{"formula": "LaRu2RhB2", "sg": "Cmmm, #65", "xc": "GGA-PBEsol", "remark": "without LO-TO splitting", "highest-frequency Γ mode without LO–TO splitting [cm⁻¹]": 602}
{"formula": "Pb2HgO2I2", "sg": "C2/m, #12", "xc": "r2SCAN+rVV10", "remark": "without LO-TO splitting", "highest-frequency Γ mode without LO–TO splitting [cm⁻¹]": 505}
{"formula": "K3Cd2Cl7", "sg": "I4/mmm", "case": "on the lattice of Rb3Cd2Cl7", "xc": "GGA-PBEsol", "remark": "without LO-TO splitting", "highest-frequency Γ mode without LO–TO splitting [cm⁻¹]": 244}
{"formula": "NaLaSe2", "sg": "P-3m1, #164", "xc": "PET-OMAD-S (machine-learned potential)", "remark": "without LO-TO splitting", "highest-frequency Γ mode without LO–TO splitting [cm⁻¹]": 188}
{"formula": "VFeF6", "sg": "R-3, #148", "case": "-1% biaxial strain in the (0001) plane", "xc": "GGA-PBEsol", "remark": "without LO-TO splitting", "highest-frequency Γ mode without LO–TO splitting [cm⁻¹]": 559}
{"formula": "RbCrS2", "sg": "R3m", "case": "+2% biaxial strain in the (10-10) plane", "xc": "SevenNet-l3i5 (machine-learned potential)", "remark": "without LO-TO splitting", "highest-frequency Γ mode without LO–TO splitting [cm⁻¹]": 287}
{"formula": "SbSO", "sg": "I4/mmm, #139", "xc": "HSE", "remark": "without LO-TO splitting", "highest-frequency Γ mode without LO–TO splitting [cm⁻¹]": 540}
{"formula": "CaLiYIn", "sg": "F-43m, #216", "xc": "HSE", "remark": "without LO-TO splitting", "highest-frequency Γ mode without LO–TO splitting [cm⁻¹]": 265}
{"formula": "HfZr2O6", "sg": "Cm", "xc": "r²SCAN", "remark": "without LO-TO splitting", "highest-frequency Γ mode without LO–TO splitting [cm⁻¹]": 773}
{"formula": "TiS3", "sg": "Cmcm, #63", "case": "+0.75% biaxial strain in the (010) plane", "xc": "DFT-LDA", "remark": "without LO-TO splitting", "highest-frequency Γ mode without LO–TO splitting [cm⁻¹]": 546, "experiment": "unstrained TiS3 (type B, P21/m): highest zone-centre phonon = 559 cm⁻¹ (Ag diatomic stretching mode, Raman scattering)"}
{"formula": "TiCu2", "sg": "P6/mmm", "xc": "HSE", "remark": "without LO-TO splitting", "highest-frequency Γ mode without LO–TO splitting [cm⁻¹]": 231}
{"formula": "LaCu3", "sg": "R-3m", "xc": "GGA-PBEsol", "remark": "without LO-TO splitting", "highest-frequency Γ mode without LO–TO splitting [cm⁻¹]": 227}
{"formula": "hexagonal Ga2S3", "case": "-1% biaxial strain in the (11-20) plane", "xc": "r²SCAN", "remark": "without LO-TO splitting", "highest-frequency Γ mode without LO–TO splitting [cm⁻¹]": 408, "experiment": "unstrained Ga2S3 (Cc): highest zone-centre phonon = 411 cm⁻¹ (powder, infrared spectroscopy)"}
{"formula": "Cd4Hg2STe5", "sg": "P3m1", "case": "+1% biaxial strain in the (0001) plane", "xc": "Stillinger-Weber (force field)", "remark": "without LO-TO splitting", "highest-frequency Γ mode without LO–TO splitting [cm⁻¹]": 303}
{"formula": "W2MoPd", "sg": "P4/mmm, #123", "xc": "HSE", "remark": "without LO-TO splitting", "highest-frequency Γ mode without LO–TO splitting [cm⁻¹]": 254}
{"formula": "RbHgInBr6", "sg": "P312", "xc": "r²SCAN", "remark": "without LO-TO splitting", "highest-frequency Γ mode without LO–TO splitting [cm⁻¹]": 180}
{"formula": "CdInGaSe2Te2", "sg": "C2, #5", "case": "at 2 GPa", "xc": "r²SCAN", "remark": "without LO-TO splitting", "highest-frequency Γ mode without LO–TO splitting [cm⁻¹]": 245}
{"formula": "ZrGeSb", "sg": "P4/nmm, #129", "case": "+1% uniaxial strain along [001]", "xc": "r²SCAN", "remark": "without LO-TO splitting", "highest-frequency Γ mode without LO–TO splitting [cm⁻¹]": 210}
{"formula": "CdHg5Se2Te4", "sg": "Cm, #8", "case": "at 3 GPa", "xc": "GGA-PBEsol", "remark": "without LO-TO splitting", "highest-frequency Γ mode without LO–TO splitting [cm⁻¹]": 185}
{"formula": "RbAgH3", "sg": "I4/mmm", "xc": "GGA-PBEsol", "remark": "without LO-TO splitting", "highest-frequency Γ mode without LO–TO splitting [cm⁻¹]": 1507}
{"formula": "SrMg2Al2", "sg": "I4/mmm, #139", "xc": "PET-MAD-S 1.6 (machine-learned potential)", "remark": "without LO-TO splitting", "highest-frequency Γ mode without LO–TO splitting [cm⁻¹]": 285}
{"formula": "AlNb2C2", "sg": "Immm, #71", "case": "on the lattice of ZrNb2C2", "xc": "r²SCAN", "remark": "without LO-TO splitting", "highest-frequency Γ mode without LO–TO splitting [cm⁻¹]": 552}
{"formula": "B4PAsSb2", "sg": "Pmm2, #25", "xc": "SevenNet-l3i5 (machine-learned potential)", "remark": "without LO-TO splitting", "highest-frequency Γ mode without LO–TO splitting [cm⁻¹]": 678}
{"formula": "Ta3Sb2", "sg": "R-3m", "xc": "r²SCAN", "remark": "without LO-TO splitting", "highest-frequency Γ mode without LO–TO splitting [cm⁻¹]": 207}